monoclinic CaBiS2Br [C2/m], under biaxial strain of +2% in the (010) plane / RS-DDH+SOC / theoretical minimum direct band gap: 2.731 eV
trigonal CaMg2Sb2 [P-3m1] / GW (G0W0 from PBE) / theoretical minimum direct band gap: 2.013 eV
Ba2TiS2Se2 [I4/mmm], on the lattice of Ba2HfS2Se2 / HSE06 / theoretical minimum direct band gap: 0.689 eV
RbCdP [P4/nmm] / rSCAN / theoretical minimum direct band gap: 0.948 eV
Be3PbS3Se [P3m1] / PBEsol (remark: doubtful: the gap is so narrow that the bands may be crossed or inverted) / theoretical minimum direct band gap: 0.642 eV
orthorhombic B4P2AsSb [Amm2], P = 5 GPa / HSE12 / theoretical minimum direct band gap: 1.602 eV
MgZnO2 [P-6m2], +1% biaxial strain in the (10-10) plane / DD-RSH-CAM / theoretical minimum direct band gap: 5.341 eV; vs expt.: MgZnO2 (alloy, P63mc): band gap 4.5 eV (film)
orthorhombic Ba2SnOS3 [Immm] / optB88-vdW / theoretical minimum direct band gap: 0.326 eV